Calculated properties

With DFT (LDA), we obtain for Y3InAlN5 (space group R3m) (on the lattice of Sc3InAlN5) a harmonic mean of the directional hole effective masses of 0.650 m_e.

Calculations on rhombohedral KLiNb2S6 (space group R3) (ε_biax = +3% in the (10-10) plane) with DFT (PBEsol) yield a harmonic mean of the directional hole effective masses of 0.668 m_e, a strain energy per atom of 6.284 meV atom⁻¹ and an average in-plane stress (tensile positive) of 1.348 GPa.

With SOGGA, we obtain for Li2Al2SiS6 (space group Cc) (on the lattice of Li2Ga2SiS6) (remark: doubtful) a harmonic mean of the directional hole effective masses of 0.964 m_e.

With DFT (LDA), we obtain for triclinic C8H20Cu2I2N4S4 (space group P-1) (at a pressure of 1 GPa) (remark: doubtful: the cell may not be fully relaxed) a harmonic mean of the directional hole effective masses of 3.534 m_e.

With rev-vdW-DF2, we obtain for monoclinic Se3Te2 (space group Cc) (ε_biax = +2.4% in the (001) plane) a harmonic mean of the directional hole effective masses of 0.807 m_e, a strain energy per atom of 1.060 meV atom⁻¹ and an average in-plane stress (tensile positive) of 0.243 GPa.

With DFT (r2SCAN), we obtain for MgWN2 (space group P63/mmc) (-1% biaxial strain in the (0001) plane) a harmonic mean of the directional hole effective masses of 0.384 m_e, a strain energy per atom of 4.996 meV atom⁻¹ and an average in-plane stress (tensile positive) of -7.988 GPa.

Calculations on triclinic C14H4I6N4 (space group P-1) with r2SCAN+D3(BJ)-ATM+SOC (remark: doubtful) yield a harmonic mean of the directional hole effective masses of 2.739 m_e.

Calculations on tetragonal BST50 (space group P4/mmm) (keeping the BaSrZr2O6 lattice) with PBEsol+U (remark: doubtful) yield a harmonic mean of the directional hole effective masses of 1.241 m_e.

Calculations on 4H-SiC (space group P63mc) (+4.5% shear strain between [1-100] and [11-20]) with TASK yield a harmonic mean of the directional hole effective masses of 0.639 m_e. As measured, unstrained SiC (4H, P63mc) has a hole mass of 1 m_e (density-of-states).

With HSE06+D3, we obtain for triclinic C4H5BrAtN3 (space group P-1) (remark: doubtful) a harmonic mean of the directional hole effective masses of 5.226 m_e.

With rev-vdW-DF2, we obtain for monoclinic Hg3Bi2S2Cl8 (space group C2/m) (ε_biax = +1.6% in the (100) plane) (remark: doubtful) a harmonic mean of the directional hole effective masses of 1.665 m_e.

With r2SCAN+D3(BJ), we obtain for orthorhombic lutetium sulfide (space group Pnma) (keeping the Bi2S3 lattice) (remark: doubtful) a harmonic mean of the directional hole effective masses of 1.477 m_e.

Calculations on triclinic C7H5NO5 (space group P-1) (ε_biax = +1.5% in the (001) plane) with r2SCAN+D3(BJ)-ATM yield a harmonic mean of the directional hole effective masses of 5.322 m_e.

Calculations on monoclinic ZnBi2O4 (space group C2/m) with HISS (remark: doubtful) yield a harmonic mean of the directional hole effective masses of 1.934 m_e.

With r2SCAN+D3(BJ), we obtain for monoclinic ruthenium tetroxide (space group C2/c) (ε_biax = +1% in the (001) plane) (remark: doubtful) a harmonic mean of the directional hole effective masses of 2.567 m_e.

With rVV10, we obtain for monoclinic indium monoselenide (space group C2/m) (remark: doubtful: it relaxed to a cell whose proportions differ from the given one's by over 8%) a harmonic mean of the directional hole effective masses of 0.250 m_e. Experiment gives InSe (hexagonal) a hole mass of 0.5 m_e (in the basal plane).

With hybrid DFT (HSE06), we obtain for tetragonal LuSbO4 (space group I41/a) (remark: doubtful) a harmonic mean of the directional hole effective masses of 1.265 m_e.

With DFT (PBEsol), we obtain for double perovskite LiLa2RuO6 (ε_biax = +2.4% in the (001) plane) (remark: doubtful: the gap is so narrow that the bands may be inverted) a harmonic mean of the directional hole effective masses of 2.221 m_e.

With GAM, we obtain for orthorhombic In4AlP4Sb (space group Imm2) (remark: doubtful: the gap is so narrow that the bands may be inverted) a harmonic mean of the directional hole effective masses of 0.353 m_e.

Calculations on post-aragonite calcium carbonate with DFT (r2SCAN) (remark: doubtful) yield a harmonic mean of the directional hole effective masses of 1.423 m_e.

With DFT (PBEsol), we obtain for trigonal CsCdInCl6 (space group P312) (remark: doubtful) a harmonic mean of the directional hole effective masses of 7.396 m_e.

Calculations on trigonal Mg6SSe4Te (space group P3m1) with DFT (PBEsol) yield a harmonic mean of the directional hole effective masses of 0.493 m_e.

With SCAN, we obtain for trigonal MgCdZn4O6 (space group P3m1) a harmonic mean of the directional hole effective masses of 0.790 m_e.

Calculations on FeSi2 (space group Cmce) (+3% biaxial strain in the (100) plane, other dimensions held) with GLLB-SC yield a harmonic mean of the directional hole effective masses of 0.244 m_e. Experiment gives unstrained FeSi2 (Cmce) a hole mass of 0.9 m_e (multi-band fit to Udono's measured conductivity).

With BEEF-vdW, we obtain for triclinic Cu4B4TeSSe6 (space group P1) a harmonic mean of the directional hole effective masses of 0.384 m_e.

Calculations on monoclinic BeAs2 (space group C2/c) (at a pressure of 16 GPa) with TM yield a harmonic mean of the directional hole effective masses of 0.172 m_e.

Calculations on monoclinic Ir2Sn2SeS (space group Pc) (ε_biax = -2.4% in the (010) plane) with hybrid DFT (HSE06) (remark: doubtful) yield a harmonic mean of the directional hole effective masses of 0.333 m_e.

With DFT (r2SCAN), we obtain for Rb3K2LiAs2 (space group R-3m) (remark: doubtful) a harmonic mean of the directional hole effective masses of 1.721 m_e.

Calculations on Ba3SSe2 (space group P-3m1) with DFT (PBEsol) yield a harmonic mean of the directional hole effective masses of 0.494 m_e, a Voigt–Reuss–Hill shear modulus of 23.75 GPa, a Hill-averaged Young's modulus of 60.00 GPa, a single-crystal elastic constant C11 of 71.99 GPa and a single-crystal elastic constant C12 of 23.27 GPa.

Calculations on orthorhombic KBa2BiO5 (space group Immm) (ε_biax = -1% in the (010) plane) with LAK (remark: doubtful) yield a harmonic mean of the directional hole effective masses of 1.900 m_e.

With DFT (r2SCAN), we obtain for monoclinic Ba2SnTe3 (space group C2/c) (ε_biax = +0.75% in the (001) plane) (remark: doubtful) a harmonic mean of the directional hole effective masses of 1.201 m_e.

With rVV10, we obtain for C2Cl6Br5SeTa (space group Cmc21) a harmonic mean of the directional hole effective masses of 2.715 m_e.